Computed values

compound & symmetry & case & theory & V/N [Å³/atom] & experiment \\
\hline
C8H8BrNO2 & P21 & at 2 GPa & r2SCAN+D3(BJ)-ATM & 9 & C8H8BrNO2 (P21) at ambient pressure: volume 10.97 Å³/atom (296 K, diffraction) \\
Mg$_{2}$Ti$_{3}$O$_{8}$ & C2/m & - & HSE06 & 11 & - \\
InB$_{4}$NP$_{4}$ & R3m & - & GFN1-xTB (tight binding) & 13 & - \\
GaAs$_{5}$Se$_{6}$Te$_{3}$ & P3m1 & (0001) plane strained biaxially by -3% & r2SCAN+D3(BJ) & 24 & - \\
ferrocene (C$_{10}$H$_{10}$Fe) & P2$_{1}$/c & under 2 GPa & HSE06+D3 & 8 & - \\
InAl4N4As & I-4 & - & PET-OMAD-S+D3(BJ) (machine-learned potential) & 13 & - \\
Hg5ZnS4TeSe & Pm & at 0.5 GPa & Stillinger-Weber (force field) & 26 & - \\
ordered Sn$_{0.4375}$Ge$_{0.4375}$Si$_{0.125}$ & P3m1 & - & SOGGA & 27 & - \\
Pu$_{4}$BiSb$_{3}$ & Pm$\bar{3}$m & - & PET-OMat-S (machine-learned potential) & 31 & - \\
TiOsFeAl & F$\bar{4}$3m & (001) plane strained biaxially by +3.6% & MACE-MPA-0 (machine-learned potential) & 14 & - \\
Ti$_{2}$Ir$_{3}$Ru$_{3}$ & P$\bar{3}$m1 & - & LDA & 14 & - \\
Al$_{3}$B$_{4}$N$_{6}$As & R3m & (0001) plane strained biaxially by +1.6% & MS-PBEl & 9 & - \\